When HfNbC2 (P-6m2, No. 187) is calculated with DFT (PBEsol), the elastic modulus C44 is -5.53 GPa, the Drude plasma energy ħω_p averaged over directions is 4.130 eV, the ω_p (basal plane) is 4.298 eV, the c-axis Drude plasma frequency is 3.770 eV, the product of resistivity and electron mean free path, averaged over directions is 10.05 10⁻¹⁶ Ω m² and the (ρλ)_ab is 9.184 10⁻¹⁶ Ω m².
We ran PET-OMAD-S (machine-learned potential) on Ru2Al3 (I4/mmm, No. 139) and found that its elastic modulus C44 is 109.2 GPa, its ν (Hill average) is 0.271, its polycrystalline longitudinal sound velocity is 6.628 km s⁻¹, its aggregate shear-wave velocity V_S is 3.715 km s⁻¹ and its θ_D^el is 517.9 K.
When YNi2Si2 (I4/mmm, No. 139) is calculated with PET-OMAD-S (machine-learned potential), the elastic modulus C44 is 83.60 GPa, the ν (Hill average) is 0.288, the polycrystalline longitudinal sound velocity is 6.177 km s⁻¹, the aggregate shear-wave velocity V_S is 3.371 km s⁻¹ and the θ_D^el is 458.3 K.
We ran PET-OMAD-S (machine-learned potential) on wurtzite ZnS (P = 10 GPa) and found that its elastic modulus C44 is 25.59 GPa, its ν (Hill average) is 0.379, its polycrystalline longitudinal sound velocity is 5.913 km s⁻¹, its aggregate shear-wave velocity V_S is 2.614 km s⁻¹ and its θ_D^el is 339.4 K. Experimentally, ZnS (F-43m) at ambient pressure has a transverse speed of sound of 2.78 km/s (from the shear modulus and density). Experimentally, ZnS (P63mc) at ambient pressure has a C44 of 28.6 GPa and a Poisson's ratio of 0.31 (single crystal). Experimentally, ZnS (phase not stated) at ambient pressure has a Debye temperature of 315 K (calorimetric, low-temperature limit). Experimentally, ZnS (sphalerite, F-43m) at ambient pressure has a longitudinal speed of sound of 5.38 km/s (isotropic polycrystal average).
We ran PET-OMAD-S (machine-learned potential) on AlB2-type NbB2 and found that its elastic modulus C44 is 219.7 GPa, its max. Γ phonon freq. (computed cell) is 764.6 1/cm, its ν (Hill average) is 0.207, its polycrystalline longitudinal sound velocity is 8.461 km s⁻¹, its aggregate shear-wave velocity V_S is 5.144 km s⁻¹ and its θ_D^el is 810.1 K. Experiment gives NbB2 (P6/mmm) a Debye temperature of 617 K (calorimetric, low-temperature heat capacity).
When CdZnS2 (P-4m2) is calculated with PET-OMAD-S (machine-learned potential), the elastic modulus C44 is 32.72 GPa, the ν (Hill average) is 0.342, the polycrystalline longitudinal sound velocity is 4.652 km s⁻¹, the aggregate shear-wave velocity V_S is 2.280 km s⁻¹ and the θ_D^el is 272.8 K.
When ordered Sn0.5Ge0.25Si0.25 (P-4m2, No. 115) is calculated with DFT (PBEsol), the elastic modulus C44 is 41.04 GPa, the ν (Hill average) is 0.254, the empirically estimated Vickers hardness is 4.965 GPa, the polycrystalline longitudinal sound velocity is 4.444 km s⁻¹, the aggregate shear-wave velocity V_S is 2.552 km s⁻¹ and the θ_D^el is 278.6 K.
We ran AM05 on face-centered cubic Pt and found that its elastic modulus C44 is 81.11 GPa, its Drude plasma energy ħω_p averaged over directions is 8.933 eV, its product of resistivity and electron mean free path, averaged over directions is 3.412 10⁻¹⁶ Ω m², its ν (Hill average) is 0.390, its polycrystalline longitudinal sound velocity is 4.209 km s⁻¹ and its aggregate shear-wave velocity V_S is 1.785 km s⁻¹. When Pt (Fm-3m) is measured, the C44 is 76.5 GPa (single crystal, 300 K), the plasma energy is 6.6 eV (300 K, infrared Drude fit), the Poisson's ratio is 0.38 (fcc, commercial purity), the longitudinal speed of sound is 4152 m/s (polycrystal) and the transverse speed of sound is 1.67 km/s (polycrystal, 293 K).
We ran DFT (PBEsol) on Sc3In (Pm-3m) and found that its elastic modulus C44 is 44.21 GPa, its ν (Hill average) is 0.271, its polycrystalline longitudinal sound velocity is 4.946 km s⁻¹, its aggregate shear-wave velocity V_S is 2.772 km s⁻¹ and its θ_D^el is 326.8 K. Experimentally, Sc3In (P63/mmc) has a Debye temperature of 343 K (from elastic constants, sound velocity).
We ran PET-MAD-S 1.6 (machine-learned potential) on MoVC2 (R3m, No. 160) and found that its elastic modulus C44 is 46.29 GPa, its ν (Hill average) is 0.397, its polycrystalline longitudinal sound velocity is 6.859 km s⁻¹, its aggregate shear-wave velocity V_S is 2.841 km s⁻¹ and its θ_D^el is 416.4 K.
When ScAg2Mg (Fm-3m, No. 225) is calculated with DFT (PBEsol), the elastic modulus C44 is 49.11 GPa, the ν (Hill average) is 0.331, the polycrystalline longitudinal sound velocity is 4.424 km s⁻¹, the aggregate shear-wave velocity V_S is 2.223 km s⁻¹ and the θ_D^el is 281.0 K.
When AuAgLi2 (Fm-3m, No. 225) is calculated with DFT (PBEsol), the elastic modulus C44 is 42.02 GPa and the ν (Hill average) is 0.380.
We ran PET-OMAD-S (machine-learned potential) on smithsonite (ZnCO3) (R-3c) and found that its elastic modulus C44 is 43.00 GPa, its ν (Hill average) is 0.301, its polycrystalline longitudinal sound velocity is 6.765 km s⁻¹, its aggregate shear-wave velocity V_S is 3.607 km s⁻¹ and its θ_D^el is 569.9 K.
When MgO (Fm-3m, No. 225) is calculated with DFT (PBE), the elastic modulus C44 is 143.7 GPa, the ν (Hill average) is 0.188, the polycrystalline longitudinal sound velocity is 9.465 km s⁻¹, the aggregate shear-wave velocity V_S is 5.867 km s⁻¹ and the θ_D^el is 907.5 K. As measured, it has a C44 of 148 GPa (single crystal, 298 K, adiabatic), a Poisson's ratio of 0.175, a longitudinal speed of sound of 9.708 km/s (rock salt, 298 K, Hill average of single-crystal elastic constants, ultrasonic pulse), a transverse speed of sound of 6.05 km/s (periclase, 298 K, isotropic aggregate (VRH)) and a Debye temperature of 941 K.
We ran DFT (PBEsol) on NaI (Fm-3m, No. 225) (P = 2 GPa) and found that its elastic modulus C44 is 7.38 GPa, its ν (Hill average) is 0.304, its polycrystalline longitudinal sound velocity is 3.200 km s⁻¹, its aggregate shear-wave velocity V_S is 1.699 km s⁻¹ and its θ_D^el is 182.3 K. Experiment gives NaI (Fm-3m) at ambient pressure a Poisson's ratio of 0.28 (single crystal, 300 K, isotropic average of handbook single-crystal elastic constants), a longitudinal speed of sound of 2.72 km/s (298 K) and a Debye temperature of 167 K (single crystal, from elastic constants, sound velocities measured down to 4.2 K). Experiment gives NaI (NaCl structure, Fm-3m) at ambient pressure a transverse speed of sound of 1.518 km/s (polycrystal, derived from elastic constants and density, VRH average). Experiment gives NaI (cubic, Fm-3m) at ambient pressure a C44 of 7.36 GPa (single crystal, 298 K).
We ran DFT-LDA on TiN (Fm-3m, No. 225) (at the lattice parameters of TiC) and found that its elastic modulus C44 is 165.2 GPa, its ν (Hill average) is 0.205, its polycrystalline longitudinal sound velocity is 9.549 km s⁻¹, its aggregate shear-wave velocity V_S is 5.819 km s⁻¹ and its θ_D^el is 897.1 K. As measured, unstrained TiN (B1, Fm-3m) has a Debye temperature of 636 K (calorimetric, computed per mole of metal atoms only, low-temperature specific heat). As measured, unstrained TiN (Fm-3m) has a Poisson's ratio of 0.25, a longitudinal speed of sound of 9.4 km/s (Brillouin scattering) and a transverse speed of sound of 5.72 km/s (Brillouin scattering). As measured, unstrained TiN (cubic, Fm-3m) has a C44 of 163 GPa.
We ran DFT-LDA on AuAgCd2 (Fm-3m, No. 225) and found that its elastic modulus C44 is 60.59 GPa and its ν (Hill average) is 0.427.
When Pb2CdTe3 (P-3m1, No. 164) is calculated with PET-OMat-S (machine-learned potential), the elastic modulus C44 is 15.06 GPa, the ν (Hill average) is 0.359, the polycrystalline longitudinal sound velocity is 2.704 km s⁻¹, the aggregate shear-wave velocity V_S is 1.268 km s⁻¹ and the θ_D^el is 132.2 K.
We ran DFT-LDA on B2 RuAl (P = 12 GPa) and found that its elastic modulus C44 is 163.4 GPa, its ν (Hill average) is 0.291, its polycrystalline longitudinal sound velocity is 7.404 km s⁻¹, its aggregate shear-wave velocity V_S is 4.017 km s⁻¹ and its θ_D^el is 576.7 K. As measured, RuAl (Pm-3m) at ambient pressure has a Poisson's ratio of 0.28 (polycrystal, experimental column of Table 8).
We ran PET-OMAD-S (machine-learned potential) on SrPd2P2 (I4/mmm) and found that its elastic modulus C44 is 65.24 GPa, its ν (Hill average) is 0.296, its polycrystalline longitudinal sound velocity is 5.125 km s⁻¹, its aggregate shear-wave velocity V_S is 2.760 km s⁻¹ and its θ_D^el is 355.7 K. Experiment gives it a Debye temperature of 302 K (single crystal, calorimetric, relaxation calorimetry).
When MgAl2GeN4 (I-4, No. 82) is calculated with PET-OMAD-S (machine-learned potential), the elastic modulus C44 is 137.2 GPa, the ν (Hill average) is 0.263, the polycrystalline longitudinal sound velocity is 8.913 km s⁻¹, the aggregate shear-wave velocity V_S is 5.054 km s⁻¹ and the θ_D^el is 750.4 K.
When AuCuAl (F-43m) is calculated with DFT (PBEsol), the elastic modulus C44 is 1.22 GPa, the Drude plasma energy ħω_p averaged over directions is 9.016 eV, the product of resistivity and electron mean free path, averaged over directions is 7.196 10⁻¹⁶ Ω m² and the ν (Hill average) is 0.489.